Benchmark for Cs2Al2O(AsO4)2 (P-1)

### Volume
| source | value | notes |
|---|---|---|
| HSE06 | 18.25 Å³/atom | calculated |
| r²SCAN | 17.74 Å³/atom | calculated |
| lab | 17.66 Å³/atom | 295 K, diffraction |